We ran r2SCAN on lutetium scandate [P6$_{3}$/mmc] and found that its static dielectric constant is 21.8.

In the lab, BaZnSi3O8 (P21/c) shows a static permittivity of 6.6 (ceramic, microwave frequency). When BaZnSi$_{3}$O$_{8}$ [P$\bar{1}$] is calculated with r2SCAN, the static dielectric constant is 6.8.

When Na3MoO3N [Pmn21] is calculated with r2SCAN, the static dielectric constant is 5.1.

When rubidium hydroxide [Cmc2$_{1}$] is calculated with r2SCAN, the static dielectric constant is 8.6.

We ran r2SCAN+U and HSE06 on MgFeGaO$_{4}$ [Imma] and found that its static dielectric constant is 11.6.

When MoO(PO4) [P4/n] is calculated with r2SCAN+U+rVV10 and HSE06, the static dielectric constant is 8.3.

When Al$_{2}$TeSe$_{2}$ [I4$_{1}$md] is calculated with r2SCAN and r2SCAN+rVV10, the static dielectric constant is 7.7.

When zircon-type scandium arsenate [I4$_{1}$/amd] is calculated with r2SCAN, the static dielectric constant is 12.7.

When PdSb2O6 [P-31m] is calculated with r2SCAN and HSE06, the static dielectric constant is 9.6.

In experiments on Bi4Ge3O12 (I-43d), the static permittivity is 16 (cubic, single crystal, clamped). When bismuth germanate [I$\bar{4}$3d] is calculated with r2SCAN, the static dielectric constant is 15.5.

When AgMgGaTe$_{3}$ [Cm] is calculated with r2SCAN and r2SCAN+rVV10, the static dielectric constant is 10.2.

We ran r2SCAN on Ba$_{2}$AlF$_{7}$ [C2/c] and found that its static dielectric constant is 8.9.

We ran r2SCAN on RhSi3P3 [P21] and found that its static dielectric constant is 17.6.

As measured, YVO4 (I41/amd) has a static permittivity of 9.9 (polycrystal, microwave dielectric measurement). We ran r2SCAN on scheelite-type yttrium orthovanadate [I4$_{1}$/a] and found that its static dielectric constant is 15.6.

When NaMnSb [P4/nmm] is calculated with r2SCAN and HSE06, the static dielectric constant is 12.4.

When MoN$_{2}$F$_{5}$ [Immm] is calculated with r2SCAN+U+rVV10 and HSE06, the static dielectric constant is 4.4.